Computed values

Q: What does EAM (force field) give for CuCo₆Ni₅ [P3m1]?
A: The V/N is 11 A^3/atom.

Q: What does r2SCAN meta-GGA give for AgCuIn [I4mm]?
A: The V/N is 17 A^3/atom.

Q: What does GGA-PBE give for Nb₃VCN₃ [Pmm2]?
A: The V/N is 10 A^3/atom.

Q: What does EAM (force field) give for Ti2CuAl2 [R3m]?
A: The V/N is 16 A^3/atom.

Task: estimate the PET-OMAD-S (machine-learned potential) result for MgZn₂O₃ [P6₃mc].
Answer: V/N 12 A^3/atom

Q: What does DFT-LDA give for Ti₂Pt₂AlP [R3m]?
A: The V/N is 17 A^3/atom.

Q: What does GGA-PBEsol give for MgTiS₃ [P1]?
A: The V/N is 19 A^3/atom.

Task: estimate the r2SCAN meta-GGA result for IrCo₂Ga₃ [P4/mmm] (P = 9 GPa).
Answer: V/N 12 A^3/atom

Q: What does SCAN give for Sn₃SSe₂ [P3̄m1] (P = 4.5 GPa)?
A: The V/N is 24 A^3/atom.

Q: What does MACE-MPA-0 (machine-learned potential) give for CoZnO₂ [Cm]?
A: The V/N is 12 A^3/atom.

Task: estimate the GGA-PBE result for GaN (gallium nitride) (-2% (0001) biaxial strain).
Answer: V/N 11 A^3/atom
In the lab, unstrained GaN (P63mc) shows a volume of 11.52 Å³/atom (diffraction).

Task: estimate the CHGNet 0.3.0 (machine-learned potential) result for HfNiSi₂ [Pmn2₁] (+1% (001) biaxial strain).
Answer: V/N 14 A^3/atom